Compound & Symmetry & System & experiment & Functional & Remark & Top optical phonon [cm⁻¹] \\
\hline
SnGeSSe & R3m & - & - & PET-OMAD-S (machine-learned potential) & without LO-TO splitting & 220 \\
GaAl3Sb2As2 & Pm & +2% uniaxial strain along [010], other dimensions held & - & PET-OMat-S (machine-learned potential) & without LO-TO splitting & 333 \\
tetragonal Mg$_{2}$SO & #123 & under biaxial strain of +1% in the (001) plane & - & PBEsol & without LO-TO splitting & 496 \\
trigonal CdZnSe$_{2}$ & #156 & - & - & optB88-vdW & without LO-TO splitting & 206 \\
trigonal HfZrS$_{3}$Se & #156 & under biaxial strain of +1.2% in the (0001) plane & - & PBE+D3(BJ) & without LO-TO splitting & 323 \\
orthorhombic HfZrO$_{3}$S & #25 & - & - & PBEsol & without LO-TO splitting & 612 \\
hexagonal ZrNiP & #189 & - & - & SevenNet-l3i5 (machine-learned potential) & without LO-TO splitting & 311 \\
hexagonal CoCu$_{3}$ & #194 & - & - & PET-OMat-S (machine-learned potential) & without LO-TO splitting & 264 \\
tetragonal TiVCN & #123 & at the lattice parameters of TiNbCN & - & r2SCAN & without LO-TO splitting & 563 \\
tetragonal HfMoN$_{2}$ & #123 & - & - & SevenNet-0 (machine-learned potential) & without LO-TO splitting & 438 \\
cubic NaCaIn$_{3}$P$_{4}$ & #215 & at the lattice parameters of NaSrIn$_{3}$P$_{4}$ & - & PBE+D4 & doubtful; without LO-TO splitting & 346 \\
cubic TiNiSn (titanium nickel stannide) & #216 & at the lattice parameters of HfNiSn & unstrained TiNiSn (F-43m): highest zone-centre phonon 255 cm⁻¹ (Raman spectroscopy) & PET-OMat-S+D3(BJ) (machine-learned potential) & without LO-TO splitting & 221 \\
tetragonal Ba$_{2}$InTaO$_{6}$ (barium indium tantalate) & #123 & - & - & MACE-MPA-0 (machine-learned potential) & without LO-TO splitting & 729 \\
WO3 & P4/nmm & +2.25% uniaxial strain along [001] & - & PW91 & without LO-TO splitting & 1015 \\
wurtzite indium mononitride & - & -2.25% equibiaxial strain in (0001), other strain components zero & InN (F-43m): highest zone-centre phonon 457 cm⁻¹ (film, Raman scattering) & PET-OMat-S+D3(BJ) (machine-learned potential) & without LO-TO splitting & 590 \\
La2ScAl3O9 & Cmmm & - & - & PBE & without LO-TO splitting & 792 \\